Within GGA-PBEsol, B2 LiHg is found to have a volume of 17.5 Å³ per atom. Experiment gives it a volume of 17.76 Å³/atom (diffraction).
Cs3CrGe2O7 [C2/c, No. 15] was studied in PBE+U, where its net magnetic moment equals 0.00 μB per atom.
h-BN [P6_3/mmc, No. 194] (-0.75% biaxial strain in the (0001) plane) was studied in r²SCAN+rVV10, where its energy relative to the unstrained cell equals 3.789 meV/atom and its mean in-plane stress, positive in tension equals -8.809 GPa.
Within GGA-PBE, a 2D slab of InSbTe3 (remark: doubtful) is found to have an ionization potential of 4.94 eV.
SiO2 [C2/c, No. 15] (-1.6% biaxial strain in the (010) plane) was studied in non-SCC DFTB (tight binding), where its energy relative to the unstrained cell equals 2.167 meV/atom and its mean in-plane stress, positive in tension equals -1.576 GPa.
Hg2SeTe [Amm2] (on the lattice of Cd2SeTe) was studied in GGA-PBEsol, where its density of states within about 0.2 eV of the Fermi level equals 0.368 states/eV per atom and its mean Fermi velocity equals 6.015 10⁵ m/s.
LaHfNO2 [Imma] was studied in GGA-PBEsol (remark: without LO-TO splitting), where its highest zone-center phonon frequency equals 795 cm⁻¹.
Within r²SCAN, Ta2Nb3P5 [Immm] is found to have a formation energy of -0.62 eV per atom.
alpha-Ta2C [P-3m1, No. 164] (+1% biaxial strain in the (0001) plane) was studied in GGA-PBEsol (remark: without LO-TO splitting), where its highest zone-center phonon frequency equals 654 cm⁻¹.
Within GGA-PBE, MgGaAlO4 [Imma, No. 74] (+2% biaxial strain in the (001) plane, other dimensions held) is found to have a mean electron effective mass of 0.31 electron masses.
Within LDA, LiNbO3-type TiMnO3 (remark: not the ground state; doubtful: it includes the strain energy of another functional's geometry) is found to have a formation energy of -2.59 eV per atom. As measured, TiMnO3 (pyrophanite, R-3) has a formation enthalpy of -1358.6 kJ/mol (298.15 K).
AlBNAs [P3m1, No. 156] was studied in r²SCAN+rVV10 (remark: doubtful: it includes the strain energy of another functional's geometry), where its formation energy equals -0.35 eV per atom.
Sn2PbSi5 [Cmm2] was studied in TPSS, where its density of states within about 0.2 eV of the Fermi level equals 0.071 states/eV per atom.
TaNbN2 [P4/mmm] was studied in revTPSS, where its formation energy equals -0.99 eV per atom.
Within rev-vdW-DF2, Pb3VPO8 [R3m, No. 160] is found to have a hole mass (harmonic mean over directions) of 1.814 m_e.
Within r²SCAN, LiCoSi2O6 [Cc, No. 9] is found to have a net magnetic moment of 0.40 μB per atom.
Within HSE, Ti4N4SO [Cm, No. 8] is found to have a calculated band gap of 2.71 eV.
Hf2CS [P6_3/mmc, No. 194] (on the lattice of Ti2CS) was studied in r²SCAN+rVV10, where its density of states within about 0.2 eV of the Fermi level equals 0.130 states/eV per atom.
SnHg2Se2Te [P3m1, No. 156] was studied in rev-vdW-DF2, where its density equals 8.501 g/cm³, its mean distance to the nearest neighbour equals 2.936 Å, its lattice constant a equals 4.214 Å, its lattice constant c equals 10.23 Å and its mean distance from the Hg site to its 6 nearest neighbours equals 2.958 Å.
Within HSE06+D3(BJ)-ATM, Mg4As2O9 [P-3, No. 147] (P-3 order with 67% unlike pairs) is found to have a calculated band gap of 2.94 eV.
Within HSE, a 2D slab of VReS4 (-2% biaxial strain in its plane) is found to have an ionization potential of 6.14 eV.
Pb4As [I4/mmm, No. 139] (+1.5% shear strain between [100] and [001]) was studied in GGA-PBE, where its density of states within about 0.2 eV of the Fermi level equals 0.489 states/eV per atom, its energy relative to the unstrained cell equals 0.400 meV/atom and its shear stress equals 0.257 GPa.
Within GGA-PBE, GeSi2C2Sn [P3m1, No. 156] is found to have a density of states within about 0.4 eV of the Fermi level of 0.123 states/eV per atom.
Within GGA-PBE, BaPbHf2O6 [Pm, No. 6] is found to have a hole mass (harmonic mean over directions) of 0.684 m_e.